DFT results

[N12] Cd₃Hg₃S₂Se₄ (P3m1, #156): volume = 27.8 Å³ per atom
[r²SCAN] LiMgIr₄Sn₄ (Pmm2, #25), +1.5% biaxial strain parallel to (001): volume = 18.7 Å³ per atom
[r2SCAN+D3(BJ)] C₂H₆Zn (P2₁/c, #14): volume = 9.3 Å³ per atom [measured: volume = 10.61 Å³/atom (150 K, diffraction)]
[rev-vdW-DF2] HfZr₂S₃Te₃ (Cm, #8), -2.4% biaxial strain parallel to (001): volume = 25.4 Å³ per atom
[MACE-MPA-0 (machine-learned potential)] CoTi2Se4 (C2/m): volume = 18.5 Å³ per atom
[LDA] CrIr₃ (Pm3̄m, #221): volume = 13.3 Å³ per atom
[rigid-ion Morse (force field)] BaCu₂O₂ (I4₁/amd, #141), +2% uniaxial strain parallel to [100]: volume = 16.3 Å³ per atom [measured: unstrained BaCu2O2 (I41/amd): volume = 16.48 Å³/atom (diffraction)]
[r2SCAN+D3(BJ)] C₂₂H₁₂Se₂ (P1, #1) (remark: doubtful: the cell isn't fully relaxed): volume = 10.7 Å³ per atom
[GGA-PBEsol] magnesium aluminium oxide (Cmce, #64): volume = 10.3 Å³ per atom [measured: MgAl2O4 (Fd-3m): volume = 9.42 Å³/atom (diffraction)]
[HSE] A15 Cr₃Rh, +1% biaxial strain parallel to (001): volume = 12.1 Å³ per atom
[GGA-PBEsol] rock-salt zinc monosulfide (Fm3̄m, #225), relaxed from the rocksalt structure: volume = 15.8 Å³ per atom [measured: ZnS (8-layer polytype, P63mc): volume = 19.71 Å³/atom (diffraction)]
[WC] Ba2CdB2O6 (R-3m): volume = 13.4 Å³ per atom
[r²SCAN] LiVSe2 (R3m), +0.75% biaxial strain in the (0001) plane: volume = 17.1 Å³ per atom
[r²SCAN] NiAg₂CuIn₂ (P3m1, #156), -3% biaxial strain parallel to (0001): volume = 16.0 Å³ per atom
[GGA-PBEsol] MnRh (Pm-3m): volume = 13.3 Å³ per atom [measured: volume = 14.20 Å³/atom (diffraction)]
[r²SCAN] Ni3Sn (P63/mmc), at 2 GPa: volume = 12.4 Å³ per atom [measured: Ni3Sn (P63/mmc) at ambient pressure: volume = 12.89 Å³/atom (diffraction)]
[rVV10] Nb2ReS4Se2 (P3m1): volume = 20.8 Å³ per atom
[SevenNet-l3i5 (machine-learned potential)] AuScO2 (R-3m): volume = 14.3 Å³ per atom
[SOGGA] SmSb2O4Cl (P4/mmm): volume = 15.3 Å³ per atom
[PET-OMat-S (machine-learned potential)] NiMo₂Si₂ (C2/m, #12): volume = 13.4 Å³ per atom
[r2SCAN+D3(BJ)] H8TiN2F6 (P-3m1), at 2 GPa: volume = 7.7 Å³ per atom [measured: H8TiN2F6 (P-3m1) at ambient pressure: volume = 8.39 Å³/atom (diffraction)]
[PET-MAD-S 1.6 (machine-learned potential)] SnCd₄SeTe₄ (I4/mmm, #139): volume = 27.9 Å³ per atom
[GGA-PBEsol] Sc₃Ti₅P₈ (R3̄m, #166): volume = 16.1 Å³ per atom
[r²SCAN] WCo₂Pt (P4/mmm, #123): volume = 12.7 Å³ per atom